First-principles data

GGA-PBE run on Hg2Rh(100) surface (No. 123), another cut finished: surface energy per unit area = 0.8 J m-2
r²SCAN run on WAlN3 (No. 9) finished: density = 5.26 g/cm3, formation energy ΔEcp relative to the most competing phases = 188 meV atom⁻¹, cohesive energy per atom = 5.93 eV/atom
r²SCAN+rVV10 run on ZrNa2I6 (No. 148) finished: ΔEf = -1.2 eV/atom
r²SCAN run on NaCaSb3O9 (R-3) finished: mean atomic volume = 13 Å³ per atom
r²SCAN run on La2PdZn (Fm-3m), (331) surface finished: work function φ = 2.7 eV
r²SCAN+D4 run on 2H-molybdenum(IV) sulfide (No. 194) finished: density = 4.88 g/cm3, formation energy ΔEcp relative to the most competing phases = -256 meV atom⁻¹; vs observed: density 5.06 g/cm³ (molybdenite)
r²SCAN+rVV10 run on Cu2ScS2 (P-3m1) finished: mean atomic volume = 15 Å³ per atom
r²SCAN run on PtNa2H6 (No. 186) finished: density = 4.27 g/cm3, cohesive energy per atom = 2.84 eV/atom
r²SCAN+rVV10 run on Cu3K3Se2S (No. 63) finished: magnetic moment = 0.0 Bohr magnetons per atom
r²SCAN run on USi3 (Pm-3m) finished: density = 8.32 g/cm3, electronic DOS g(EF) = 0.71 per eV per atom; vs observed: density 8.15 g/cm³ (cubic, theoretical density)
r²SCAN+rVV10 run on beta-SrBr2 (Fm-3m) finished: mean atomic volume = 33 Å³ per atom; vs observed: SrBr2 (P4/n): volume 32.08 Å³/atom (diffraction)
r²SCAN+rVV10 run on BiAgBa (No. 129) finished: ΔEf = -0.7 eV/atom
r²SCAN run on HfNi2Si3 (I4/mmm) finished: density = 7.65 g/cm3, formation energy ΔEcp relative to the most competing phases = -4 meV atom⁻¹, cohesive energy per atom = 5.61 eV/atom, electronic DOS g(EF) = 0.30 per eV per atom
r²SCAN run on Cu2Zr (No. 139) finished: mean atomic volume = 15 Å³ per atom
a learned potential, which relaxed it where DFT didn't run on PbPt3Cs (No. 139) finished: MLIP-relaxed volume = 26.89 Å³ per atom, MLIP formation energy of the MLIP-relaxed structure = -0.074 eV/atom, energy above hull after MLIP-only relaxation = 66 meV atom⁻¹
r²SCAN run on Rb2GeTeO6 (No. 163) finished: magnetic moment = 0.0 Bohr magnetons per atom